DFT results

Crystal, Symmetry, Case, Functional, Remark, Result, experiment
Y3Ni4Zn2, Amm2, "(031) slab, no spin", r2SCAN+rVV10, -, surface energy per unit area 1.63 J/m², -
beta-bismuth iron oxide, Pnma, -, r²SCAN, -, total magnetic moment per atom 0.00 μB per atom, "BiFeO3 (perovskite): saturation moment per atom 0.01 μB (in a saturating field, 5 K, weak ferromagnetism of canted antiferromagnet, epitaxial film, SQUID magnetometry)"
ordered Mg0.5Zn0.5S, Pna2_1, "temperature: 300, bands: hse06, carriers: holes, doping: 19", phonons at Γ and the response to a field (r2SCAN+rVV10), -, total (electronic + ionic) dielectric constant passed to AMSET 7.3; effective polar-optical-phonon (POP) energy 47 meV, -
SrTeO3 (strontium tellurite), P2_1/c, (100) slab, r²SCAN, -, surface energy per unit area 0.20 J/m², -
NaAg3Ga2, P6/mmm, (10-10) surface, r²SCAN, -, surface energy per unit area 0.77 J/m², -
Hf2PSe2, R-3m, -, "the bands' velocities (r2SCAN, with PBEsol's spin-orbit correction)", -, "bare plasma frequency from the r2SCAN functional, after any correction for spin-orbit effects 3.80 eV", -
SrY2O4 (strontium yttrate), Pnma, -, HSE06, -, computed smallest valence-to-conduction band separation at the same k-point 5.31 eV, band gap 6.1 eV (vacuum-ultraviolet reflectance)
TiTa2Mo, Immm, -, "r2SCAN+rVV10, for the best-conducting or the mean polarisation", above a zero of ε1 at 2.20 eV that is too damped to count, lowest plasmon resonance energy (max-conductivity or avg. polarization) 10.62 eV, -
Cu2CdSiSe4, Pc, -, r2SCAN+rVV10, -, "a-axis lattice thermal conductivity at room temperature (r2SCAN, phonon BTE) 2.30 W/(m K); b-axis κl at room temperature obtained by solving the BTE with the r²SCAN functional 2.35 W/(m K); lattice thermal conductivity κL in the c direction at room temperature from the phonon BTE with the r2SCAN functional 2.65 W/(m K); phonon mean-free-path at a normalised accumulated thermal conductivity of 0.5 at room temperature (Peierls–Boltzmann equation, r²SCAN) 101.6 nm; isotopically pure average lattice thermal conductivity at room temperature (r2SCAN, BTE) 2.45 W/(m K); four-phonon contribution to the total scattering rate of heat-carrying phonons at room temperature (BTE, r2SCAN) 15.3 %", -
Sr2Ag, C2/m, -, r²SCAN, -, "line resistivity at 8 nm linewidth and 300 K (square cross-section, r2SCAN with any spin-orbit coupling correction) 39.2 μΩ cm; r2SCAN Drude scattering time τ of electrons at room temperature, including any SOC correction 17.8 fs; electrical resistivity due to phonon scattering at 77 K in the Ziman approximation, using r2SCAN with any correction for spin-orbit interaction 5.85 μΩ cm; bare plasma frequency from the r2SCAN functional, after any correction for spin-orbit effects 3.28 eV; (1/ρ)(dρ/dT) of the phonon-limited resistivity at room temperature in r2SCAN with any SOC correction 0.339 % per K; resistivity anisotropy ρ_max/ρ_min (r2SCAN, with any spin-orbit correction) 1.74", -
chrysoberyl (beryllium aluminium oxide), -, -, r²SCAN, -, total magnetic moment per atom 0.00 μB per atom, -
Pd2S3, Pmmn, -, r2SCAN+rVV10, -, total magnetic moment per atom 0.00 μB per atom, -
LaAgO2, R-3m, -, HSE06, -, computed smallest valence-to-conduction band separation at the same k-point 4.28 eV; computed fundamental gap including spin–orbit effects 4.19 eV, -
Ni5Zn2Sn, Cmmm, -, r²SCAN, -, total magnetic moment per atom 0.00 μB per atom, -
ZrSnSe4, P-3m1, temperature: 300, Boltzmann equation in r2SCAN+rVV10, -, "average lattice thermal conductivity at room temperature (r2SCAN+rVV10) 7.1 W/(m K); worst-direction phonon thermal conductivity kph at room temperature (Boltzmann transport, r2SCAN) 1.29 W/(m K); max/min LTC anisotropy at room temperature (DFT-r2SCAN + BTE) 7.72; mean relative phonon linewidth at room temperature (BTE, r2SCAN) 1.73 %; wave-like tunneling fraction of the lattice thermal conductivity at room temperature from the Boltzmann transport equation with r2SCAN 1.62 %", -
Zn2Te3O8, C2/c, -, HSE06, -, computed electronic band gap 4.68 eV, "band gap 3.75 eV (single crystal, optical absorption)"
Mg3Al2Se6, R3, -, r2SCAN+rVV10, -, "a-axis lattice thermal conductivity at room temperature (r2SCAN, phonon BTE) 4.32 W/(m K); b-axis κl at room temperature obtained by solving the BTE with the r²SCAN functional 4.32 W/(m K); lattice thermal conductivity κL in the c direction at room temperature from the phonon BTE with the r2SCAN functional 4.66 W/(m K); phonon mean-free-path at a normalised accumulated thermal conductivity of 0.5 at room temperature (Peierls–Boltzmann equation, r²SCAN) 75.5 nm; isotopically pure average lattice thermal conductivity at room temperature (r2SCAN, BTE) 4.53 W/(m K); four-phonon contribution to the total scattering rate of heat-carrying phonons at room temperature (BTE, r2SCAN) 8.5 %", -
Cs2AgZn2, R-3m, (0001) slab, r²SCAN, -, work function φ 2.31 eV, -
HfSnO4, Cmmm, -, an optimally tuned hybrid (PBE-based), -, tuned short-range Hartree–Fock exchange fraction 26.0 %; Wannier function spread (tuning orbital) 0.93 Å², -
Li3Nb6O11, P-3m1, -, time-dependent r2SCAN, -, energy loss at the strongest EEL peak by time-dependent density functional theory 24.0 eV, -
Al2SiS, I-42d, -, r²SCAN, -, D_calc 2.20 g/cm^3; decomposition energy (negative if stable) 78 meV atom⁻¹; atomisation energy per atom 4.14 eV per atom, -
Rb2Li2SiO4, P-1, -, "r2SCAN, Reuss's bound at 300 K", -, r2SCAN-calculated K_Reuss at room temperature 42.5 GPa, -
ordered Mg0.5Hg0.5Se, I-42d, (101) slab, r2SCAN+rVV10, -, surface energy per unit area 0.55 J/m², -
GeAsN3, P21, -, r²SCAN, -, shear modulus 71 GPa; elastic modulus (E) 172 GPa, -
Ca2LaGeN, P4/mmm, -, HSE06, -, computed electronic band gap 0.00 eV, -
Hg2ZnS3, Cmc2_1, -, HSE06, -, ΔEf -0.48 eV per atom, -
Sc3TiNi4, P4/mmm, -, r²SCAN, -, total magnetic moment per atom 0.00 μB per atom, -
Cu2BeGeTe4, I-4, -, Boltzmann equation in r2SCAN, -, "wave-like tunneling fraction of the lattice thermal conductivity at room temperature from the Boltzmann transport equation with r2SCAN 0.49 %; max/min LTC anisotropy at room temperature (DFT-r2SCAN + BTE) 1.10; worst-direction phonon thermal conductivity kph at room temperature (Boltzmann transport, r2SCAN) 10.90 W/(m K); mean relative phonon linewidth at room temperature (r2SCAN) 1.0 %; Tr(κL)/3 at room temperature from DFT (r2SCAN) and the Boltzmann transport equation 11.62 W/(m K)", -
Ba2LaAgF8, I4/mmm, (112) slab, r²SCAN, -, surface energy per unit area 0.35 J/m², -
Mn5Co6Ga, Cmmm, "j: 1.3, double counting: fixed, bands: r2scan, kelvin: 600, wavelength: 5000", r2SCAN+DMFT at 600 K with J = 1.3 eV and a fixed double counting, -, "band gap in the paramagnetic state (DMFT optics) 0.0 eV; DMFT reflectance at 5000 nm 82 %; α(5000 nm) from DMFT 25.3 per μm; ∫σ_DMFT(ω)dω/∫σ_band(ω)dω for ħω below 0.5 eV 37 %; α_sol (flat metal surface, DMFT) 37.7 %; visible light transmittance of a 10 nm metal film (DMFT) 16 %", -
KGdCuO3, Immm, -, r2SCAN+U, -, IIR of the most intense line 1101 km/mol per formula unit; total IR intensity per unit volume 38.35 km/mol per Å³; strongest IR peak intensity normalized to the sum of all IR intensities 33 %; highest zone-centre vibrational wavenumber excluding the longitudinal-optical (LO) shift 590 cm⁻¹, -
ordered Mg0.75Hg0.25Se, P-43m, "gap: HSE06, wavelength: 589, thickness: 500", "r2SCAN+rVV10 with independent particles and HSE06's gap, at 589 nm", -, refractive index n at 589 nm (below the direct band gap) 2.51; Δn at 589 nm (for hν < direct Eg) 0.000, -